Calculated properties

AgSnGe2Te4 (P2/m) (+0.75% uniaxial strain along [010]) was studied in r²SCAN, where its calculated band gap equals 0.00 eV.

Within MACE-MPA-0 (machine-learned potential), cubic WCd<sub>12</sub> (Im-3) is found to have a formation energy of 0.21 eV per atom.

orthorhombic Ga<sub>3</sub>AlN<sub>3</sub>P (Imm2) (Cm ordered phase, 42% dissimilar pairs) was studied in mBJ, where its calculated band gap equals 0.43 eV.

rhombohedral Fe<sub>6</sub>CdSi (R-3m) was studied in r²SCAN, where its volume equals 12.6 Å³ per atom.

Within HSE06, triclinic Ba<sub>2</sub>SiGeTe<sub>6</sub> (P-1) (P-1 ordered phase, 100% dissimilar pairs) (remark: doubtful: it includes the strain energy of another functional's geometry) is found to have an energy relative to the P1 order of -0.541 meV/atom.

orthorhombic GaAlNSb (Pmn2<sub>1</sub>) was studied in optB88-vdW, where its formation energy equals -0.31 eV per atom.

Within MACE-MPA-0 (machine-learned potential), tetragonal RhCo<sub>2</sub>Pt<sub>2</sub>Al<sub>5</sub> (P4/mmm) is found to have a volume of 13.2 Å³ per atom.

VNbS2Se2 (P-3m1) was studied in LDA, where its density of states within about 0.2 eV of the Fermi level equals 0.675 states/eV per atom and its largest spin moment on one atom equals 0.000 μB.

orthorhombic ordered Sn<sub>0.5</sub>Si<sub>0.5</sub>N (Ima2) (external pressure of 20 GPa) was studied in r²SCAN, where its volume equals 11.3 Å³ per atom.

When AlGa2N3 (alloy, P63mc) is measured, the band gap is 4.09 eV (film, photoluminescence peak). Within HSEsol, AlGa2N3 (Cmc21) is found to have a calculated smallest direct gap of 3.998 eV.

Within PET-MAD-S 1.6 (machine-learned potential), orthorhombic Nb<sub>3</sub>Zr<sub>2</sub>W<sub>3</sub> (Immm) (remark: without LO-TO splitting) is found to have a highest zone-center phonon of 226 cm⁻¹.

Within r²SCAN, rhombohedral RuGaO<sub>3</sub> (R-3) is found to have a magnetic moment of 0.20 μB per atom.

Within r²SCAN, triclinic CuMnO<sub>2</sub> (P-1) (uniaxial strain ∥ [100]: +2%) is found to have a magnetic moment of 0.00 μB per atom.

Within PBEsol, monoclinic NiCrF<sub>5</sub> (C2/c) is found to have a magnetic moment of 0.70 μB per atom.

Within PBEsol, tetragonal La<sub>2</sub>Hf<sub>2</sub>O<sub>5</sub>Se<sub>2</sub> (I4/mmm) is found to have a formation energy of -3.19 eV per atom.

TaCr2BC (Pmc21) (on the lattice of TaMo2BC) was studied in HSE06, where its density of states within about 0.2 eV of the Fermi level equals 0.277 states/eV per atom, its spin polarisation near the Fermi level equals -2.73 % and its largest spin moment on one atom equals 2.076 μB.